Simulation summary

When novgorodovaite (CaCH2O3Cl) is calculated with HSE06@PBE, the theoretical direct band gap is 5.305 eV. We ran HSE06 on Pb2ZrTiO6 [P4/mmm] (at 12 GPa) and found that its theoretical direct band gap is 2.792 eV. When Ga5AlP4As2 [Cm] is calculated with GW (G₀W₀@PBE), the theoretical direct band gap is 2.217 eV. When SrTi2SnO6 [P4/mmm] is calculated with HSE06, the theoretical direct band gap is 2.686 eV. When α-quartz SiO2 (-3% biaxial strain in the (0001) plane) is calculated with HSE06, the theoretical direct band gap is 8.089 eV. As measured, unstrained SiO2 (P42/mnm) has an optical gap of 8.75 eV (single crystal, 290 K, optical absorption threshold). We ran PBE on CuAu-ordered GaP0.5As0.5 [P-4m2] (+2% biaxial strain in the (100) plane, other dimensions held) and found that its theoretical direct band gap is 0.421 eV. In experiments on GaP0.5As0.5 (alloy, F-43m), the smallest direct gap is 2.04 eV (polycrystal, 1e+17 carriers per cm³, 300 K, electroreflectance). We ran r²SCAN on K2SeBr6 [Fm-3m] (+2% uniaxial strain along [111], other dimensions held) and found that its theoretical direct band gap is 2.232 eV. When LiGaF4 [P-43m] is calculated with PBE, the theoretical direct band gap is 5.553 eV. We ran PBE0@PBE on InAlBN3 [Cmcm] and found that its theoretical direct band gap is 2.973 eV. When CdCl2 [R-3m] (+1% biaxial strain in the (0001) plane) is calculated with HSE06@PBE, the theoretical direct band gap is 4.801 eV. When unstrained CdCl2 (R-3m) is measured, the band gap is 6.4 eV (single crystal, near-normal-incidence reflectance). We ran HSEsol on Li2O [Pn-3m] and found that its theoretical direct band gap is 4.678 eV. We ran GW (G₀W₀@PBE) on TiO2 [P3_121] and found that its theoretical direct band gap is 5.713 eV. Experimentally, TiO2 (anatase, I41/amd) has a smallest direct gap of 3.98 eV (experiment quoted from earlier work). When 3R-MoSSe [R3m] is calculated with r2SCAN+rVV10, the theoretical direct band gap is 1.756 eV. When half-Heusler ScNiSb [F-43m] is calculated with LAK, the theoretical direct band gap is 1.321 eV. When ordered Ga0.25Al0.75N [Cm] is calculated with PBEsol, the theoretical direct band gap is 3.455 eV. In experiments on Ga0.25Al0.75N (alloy, wurtzite, P63mc), the band gap is 5.25 eV (film, 300 K, deep-UV photoluminescence). When YSc2GaN4 [R3m] (on the lattice of YSc2InN4) is calculated with PBE+D2, the theoretical direct band gap is 1.571 eV.